First-principles data

SevenNet-l3i5 (machine-learned potential) run on cubic Mg2Si (111) surface, film 7.3 angstroms in thickness finished: surface energy σ = 0.47 J/m2
DFT-HSE06 run on tetragonal SnCs2Br4I2 (space group I4/mmm) finished: calculated minimum direct band gap = 1.946 eV; vs experiment: SnCs2Br4I2 (alloy, Fm-3m): optical gap 1.63 eV (film, UV-vis-NIR absorption edge)